MgP2 (Pna21)
functional: hybrid DFT (HSE06)
computed least direct gap: 2.32 eV

FeCrTeO6 (P42nm)
functional: hybrid DFT (HSE06)
computed least direct gap: 2.85 eV
computed band gap with spin-orbit coupling: 2.85 eV

2H delafossite CuAlO2
functional: hybrid DFT (HSE06)
computed least direct gap: 3.94 eV

GdScO3 (Pnma)
functional: hybrid DFT (HSE06)
computed least direct gap: 6.18 eV

BaDy2NiO5 (Immm)
functional: hybrid DFT (HSE06)
remark: 4f levels left out
computed least direct gap: 3.83 eV

Be3Al2Si6O18 (P6/mcc)
functional: hybrid DFT (HSE06)
computed least direct gap: 7.32 eV
experiment: band gap = 8.9 eV (single crystal, 300 K, estimate from VUV reflection and luminescence excitation spectra)

MgSc2O4 (Fd-3m)
functional: hybrid DFT (HSE06)
computed least direct gap: 5.73 eV

K2B4O7 (P-1)
functional: hybrid DFT (HSE06)
computed least direct gap: 6.69 eV

Cu5O2(AsO4)2 (P-1)
functional: HSEsol
computed least direct gap: 3.26 eV
density: 5.40 g/cm³
energy above competing phases: 5 meV/atom

Sr2CuCrO3S (P4/nmm)
functional: HSEsol
computed least direct gap: 2.96 eV
density: 5.44 g/cm³
energy above competing phases: -1 meV/atom

Cd3SiO5 (P-43m)
functional: hybrid DFT (HSE06)
computed least direct gap: 2.62 eV

LaZrTa3O11 (C2)
functional: hybrid DFT (HSE06)
computed least direct gap: 5.07 eV
computed band gap with spin-orbit coupling: 4.85 eV

NaCl-type AgF
functional: hybrid DFT (HSE06)
computed least direct gap: 3.05 eV
experiment: smallest direct gap = 4.63 eV (single crystal, direct transition at zone centre)

Y2Cl3 (C2/m)
functional: hybrid DFT (HSE06)
computed least direct gap: 1.34 eV
computed band gap with spin-orbit coupling: 1.22 eV
experiment: optical gap = 1.14 eV (at room temperature, from optical reflectance, on a pressed powder)

LiMgVO4 (Cmcm)
functional: hybrid DFT (HSE06)
computed least direct gap: 5.21 eV
experiment: band gap = 3.43 eV (powder, UV-Vis diffuse reflectance)

SrCoF6 (R-3m)
functional: r²SCAN+U
computed least direct gap: 2.06 eV

reidite (ZrSiO4)
functional: hybrid DFT (HSE06)
computed least direct gap: 6.08 eV
computed band gap with spin-orbit coupling: 5.97 eV
experiment: ZrSiO4 (amorphous): band gap = 6.0 eV

In2GeS (I-42d)
functional: hybrid DFT (HSE06)
computed least direct gap: 0.59 eV
density: 4.98 g/cm³
energy above competing phases: 37 meV/atom

Rb3SeF (Pm-3m)
functional: hybrid DFT (HSE06)
computed least direct gap: 3.03 eV

LiGaSi (F-43m)
functional: hybrid DFT (HSE06)
computed least direct gap: 2.14 eV
computed band gap with spin-orbit coupling: 0.52 eV

Rb2LiMnH6 (P-3m1)
functional: hybrid DFT (HSE06)
computed least direct gap: 2.91 eV

CsSc(SeO4)2 (P-3)
functional: hybrid DFT (HSE06)
computed least direct gap: 6.39 eV

InGaTeS2 (Cmc21)
functional: HSE06+D3
computed least direct gap: 2.02 eV
density: 5.15 g/cm³
energy above competing phases: 25 meV/atom

B4 MgSe
functional: hybrid DFT (HSE06)
computed least direct gap: 3.64 eV
experiment: MgSe (zincblende, F-43m): band gap = 4.0 eV